Computed values

With SevenNet-l3i5+D3(BJ) (machine-learned potential), we obtain for the (100) surface of InGaPAs (Pmn21) (4.1 Å film) a surface energy of 0.70 J/m2.
With DFT-PBEsol, we obtain for the Te_{Ag} (q = 0) defect in AgAlTe₂ (R-3m) (28 atoms/cell) a mean outward shift of the defect site's first shell of neighbours of 0.089 Å and a largest shift of a host atom of 0.113 Å.
With SevenNet-0 (machine-learned potential), we obtain for BaSrZrTiO6 (Pmm2) a formation energy of -3.20 eV/atom.
With CHGNet 0.3.0 (machine-learned potential), we obtain for a freestanding sheet of Ga₃SSb₃Se₆Te₂ (remark: doubtful: the cell and its end members may not have kept one structure) an energy of mixing from SbGaSe2Te and SbGaSe2S as such sheets of -2.247 meV/atom.
With DFT-r2SCAN, we obtain for the Si_{Al} defect in AlCV₂ MAX phase (P6₃/mmc) (site fraction 1/8) a density of states within about 0.4 eV of the Fermi level of 0.537 states/eV per atom.
With PET-MAD-S 1.6 (machine-learned potential), we obtain for Hg₂LaMg (Fm-3m) a formation energy of -0.51 eV/atom.
With rev-vdW-DF2, we obtain for Ge₂SSe₃Sn₂ (Pm) a hole mass (harmonic mean over directions) of 0.257 m_e.
Calculations on the Al_{Si} defect (next to 3 Hf, 4 Si and 1 Ti) in HfSi₄Ti (C2/m) (doped with 12.5% aluminum) with DFT-r2SCAN yield a density of states within about 0.4 eV of the Fermi level of 0.229 states/eV per atom.
Calculations on a (0001) film of Ti (about 9 Å thick, with Nb for the outermost Ti) with WC yield a density of states within about 0.2 eV of the Fermi level of 1.743 states/eV per atom.
In the lab, O4SiZr (I41/amd) shows a volume of 10.94 Å³/atom (diffraction). With PBE+U, we obtain for O₄SiZr (C2) a volume of 16.6 Å³/atom.
Calculations on the (110) surface of BaSrPt2Sb6 (Amm2) (5.3 Å film) with DFT-PBE yield an electron affinity of 3.54 eV.
Calculations on the Snᵢ (q = 0) defect in S₈Sn₃Ti (R-3m) (24-atom simulation cell, with respect to the elemental phases) with DFT-PBE yield a formation energy of -0.63 eV.